r2SCAN gives Hf4N5 (I4/m) (slab: large) (remark: −0.34 eV on another face) a meta-GGA (r2SCAN) adsorption energy for *H of -0.08 eV.
r2SCAN gives Cr$_3$Nb$_9$S$_{16}$ (P$\bar{3}$m1) (remark: the magnetic order is undecided) a net spin moment of 0.08 μB/atom.
r2SCAN gives IrSiP3 (Pc) a calculated E$_{gap}$ of 0.99 eV.
r2SCAN gives Pd$_5$AlSi (P4/mmm) an elastic shear modulus of 67 GPa and an elastic modulus (E) of 180 GPa.
r2SCAN+rVV10 predicts that SrY$_2$Al$_2$Ge$_2$Te$_3$ (Cm) has an elastic shear modulus of 34 GPa and an elastic modulus (E) of 82 GPa.
r2SCAN predicts that Na2WO4 (P-1) has an average volume per atom of 15.6 Å³/atom. Experimentally, Na2WO4 (Fd-3m) has a volume of 13.59 Å³/atom (298 K, diffraction).
r2SCAN+rVV10 gives In$_2$ONF (Ibca) a bulk modulus K of 147 GPa.
r2SCAN+rVV10 gives Rb11Cu4Nb5Te20 (P1) a ρ of 4.58 g/cm³ and a cohesive energy E$_c$ of 3.53 eV atom⁻¹.